* Heusler MnCo₂Si: r2SCAN energy of formation -0.49 eV/atom; vs experimental value: formation enthalpy -169 kJ/mol, or -0.439 eV per atom (at 298 K, by direct synthesis calorimetry)
* Cd₂K₂O₃ (#14): r2SCAN density 4.58 g/cm³, energy above competing phases 0 meV/atom, cohesive energy 3.05 eV/atom
* Pt₂LuCa (#221): r2SCAN net moment 0.00 μB/atom
* Si, doped with 10^19.1 cm⁻³ B, grown at 1150 °C with 10^−2.5 bar of hydrogen, annealed at 400 °C: our DFT code (r2SCAN) (remark: an upper limit) log10 of the compensating charge per cm³ 12
* aluminum-doped GeO₂ with a dopant concentration of 10^18 cm⁻³, grown at 700 °C with anion share 0.8 and a hydrogen partial pressure of 10^0 bar: VASP (PBEsol) (remark: hydrogen from H2 or its compound with the anion, whichever gives it the lower chemical potential) acceptor level 0.112 eV
* CoAcSb₂ (#129): r2SCAN (remark: the magnetic order is undecided) largest atomic moment 1.35 μB, magnetisation 0.00 T, size of the spin polarisation at Fermi level 0.0 %, lead of parallel spins over the best other order -1 meV per magnetic atom
* Ag₁₁Sb (#12): r2SCAN energy of formation 0.03 eV/atom
* GaN doped with strontium: VASP (PBE+U) level above the valence edge 0.9905 eV, log10 of the hole capture coefficient -7.11 cm³/s, DLTS peak temperature 452 K, luminescence energy 1.82 eV
* GaBeAsI (#119): HSE06+D3 energy of formation -0.26 eV/atom
* BiLa₃O₄I₄ (#99): r2SCAN density 6.10 g/cm³, energy above competing phases 6 meV/atom, cohesive energy 5.09 eV/atom
* K2NiH4 (I4/mmm), interstitial H: the study of a defect (r2SCAN, against HSE06's band edges) defect's formation energy in mid-gap, under the growth that favours it 0.57 eV
* BaRbH₃ (#129): r2SCAN volume 21.8 Å³/atom
* ZnTe, doped with 10^19.33 cm⁻³ As, grown at 1000 °C with anion share 0.42: HSE (33% exchange) defect energies with mass action log10 of the holes per cm³ 19.33, log10 of the compensating charge per cm³ 16.5, supersaturation -0.0959 eV
* PbAgY (#189): r2SCAN computed band gap 0.00 eV
* VAg₃S₄ (#31): r2SCAN electronic permittivity by r2SCAN 10.07
* TlNiF7 (P21): r2SCAN+U volume 12.1 Å³/atom
* BiYCl₆ (#43): r2SCAN+rVV10 net moment 0.00 μB/atom
* In₄AsP₃ region 0.8 µm thick with a doping level of 1 × 10¹⁵ cm⁻³: VASP (PBE) breakdown voltage 21.6 V, log10 of the tunnelling current at breakdown 4.37 A/cm², electrons' ionisation threshold 2.70 eV, electrons' drift velocity at breakdown 0.600 10⁷ cm/s, field at which holes ionise 10⁴ times per cm 0.256 MV/cm
* HO–Si–CH2–Si(O)–OH dimers: PBE strain and crowding energy 0.61 eV per dimer, ionisation energy 5.24 eV
* zinc-blende Ge₀.₅Si₀.₅: r2SCAN+rVV10 net moment 0.00 μB/atom
* BAs, doped with 10^19.2 cm⁻³ Be, grown at 900 °C with anion share 0.5: VASP (PBEsol with hybrid band edges) (remark: in holes, at the solubility limit) log10 of the doping limit per cm³ 19.22
* Rh₅CeCsAs₂ (#123): PBE density 8.12 g/cm³, energy above competing phases 36 meV/atom, cohesive energy 4.99 eV/atom, states at Fermi level 0.66 per eV per atom
* PdHg₂Cl₇ (#2): r2SCAN+rVV10 volume 25.0 Å³/atom
* ZnCdBaO₃ (#44): r2SCAN computed band gap 1.36 eV